Calculated properties

hafnium tungsten nitride (HfWN2) (P-6m2); PBEsol; heat of formation -1.05 eV atom⁻¹
Ta2W2Mo (Fmm2); PET-MAD-S 1.6 (machine-learned potential); heat of formation -0.03 eV atom⁻¹
hafnium tantalum tungsten carbide (Hf6TaWC8) (I4/mmm); PET-OMAD-S (machine-learned potential); heat of formation -0.85 eV atom⁻¹
SnPtS4 (C2/m), sheet, 1 layer; PBE+D3(BJ); heat of formation -0.42 eV atom⁻¹
fergusonite YNbO4 (C2/c); PBE (remark: doubtful: it includes the strain energy of another functional's geometry); heat of formation -3.20 eV atom⁻¹
Ag1 As1 O3 (R-3c); RPBE (remark: doubtful: it includes the strain energy of another functional's geometry); heat of formation -0.48 eV atom⁻¹
B2 TiCo; SevenNet-l3i5 (machine-learned potential); heat of formation -0.44 eV atom⁻¹; vs experiment: formation enthalpy = -82.6 kJ/mol (298 K, direct synthesis calorimetry)
Cd8Se3STe4 (P3m1); PBEsol; heat of formation -0.45 eV atom⁻¹
P1 Pd1 Te1 (Cm); PBEsol (remark: doubtful: it includes the strain energy of another functional's geometry); heat of formation -0.14 eV atom⁻¹
zinc-blende Si0.5Sn0.5; SevenNet-l3i5 (machine-learned potential); heat of formation 0.16 eV atom⁻¹
Bi2Sb2Se3Te3 (C2/m), sheet, 1 layer; PET-MAD-S 1.6+D3(BJ) (machine-learned potential); heat of formation -0.23 eV atom⁻¹
AgAlTe2 (I-42d); PBE; heat of formation -0.36 eV atom⁻¹
scandium zirconium aluminum nitride (ScZr4AlN2) (P-6m2); SevenNet-l3i5 (machine-learned potential); heat of formation -1.03 eV atom⁻¹
tungsten chromium silicide (WCr2Si6) (C222); PBEsol; heat of formation -0.41 eV atom⁻¹
scandium gallium nitride (Sc2GaN3) (Cmc2_1); PBE (remark: doubtful: it includes the strain energy of another functional's geometry); heat of formation -1.25 eV atom⁻¹
Hf4Ti4C5 (C2/m); revTPSS (remark: doubtful: it includes the strain energy of another functional's geometry); heat of formation -0.86 eV atom⁻¹
Bi1 S3 Sb1 (Cm), sheet, 1-layer slab; LAK (remark: doubtful: it includes the strain energy of another functional's geometry); heat of formation -0.28 eV atom⁻¹
Ge1 Hf1 N8 Si4 (Pm); optB86b-vdW (remark: doubtful: it includes the strain energy of another functional's geometry); heat of formation -1.02 eV atom⁻¹
Ta-Zr-Nb-Sn compound Ta3ZrNb2Sn2 (Pmm2); PET-MAD-S 1.6 (machine-learned potential); heat of formation -0.16 eV atom⁻¹
potassium gallium chloride (K3GaCl6) (Fm-3m); PET-OMat-S (machine-learned potential); heat of formation -1.74 eV atom⁻¹
Al3 As2 In1 P1 Sb1 (Pmm2); MACE-MPA-0 (machine-learned potential); heat of formation -0.35 eV atom⁻¹
Ge2 Si2 Ta1 Ti1 (F222); PBEsol; heat of formation -0.49 eV atom⁻¹
Hf3 S5 Se3 Zr1 (Pm), sheet, 1-layer slab; r²SCAN+D3(BJ); heat of formation -1.68 eV atom⁻¹
yttrium aluminum oxide (YAlO3) (R-3c); PBE; heat of formation -3.27 eV atom⁻¹; vs experiment: YAlO3 (perovskite, Pnma): formation enthalpy = -1813.4 kJ/mol (298 K)
orthorhombic WP; r²SCAN+rVV10 (remark: doubtful: it includes the strain energy of another functional's geometry); heat of formation -0.40 eV atom⁻¹
Cd4 Mg4 S4 Se1 Te3 (Imm2); PET-OMAD-S (machine-learned potential); heat of formation -0.81 eV atom⁻¹
C1 Ge1 Si6 Sn4 (C2); vdW-DF-cx (remark: doubtful: it includes the strain energy of another functional's geometry); heat of formation 0.28 eV atom⁻¹
SnGeBi4Te8 (Cm); PBE+D3 (remark: doubtful: it includes the strain energy of another functional's geometry); heat of formation -0.22 eV atom⁻¹
Mo2 Se3 Te5 V2 (Pm), sheet, 1-layer slab; RPBE (remark: doubtful: it includes the strain energy of another functional's geometry); heat of formation -0.32 eV atom⁻¹
Ba2 Hf4 O12 Pb1 Sn1 (Pmm2); AM05; heat of formation -3.10 eV atom⁻¹
Cd1 N2 Si1 (R3m); WC (remark: doubtful: it includes the strain energy of another functional's geometry); heat of formation -0.16 eV atom⁻¹
O7 P2 Zr1 (Pa-3); LAK (remark: doubtful: it includes the strain energy of another functional's geometry); heat of formation -2.93 eV atom⁻¹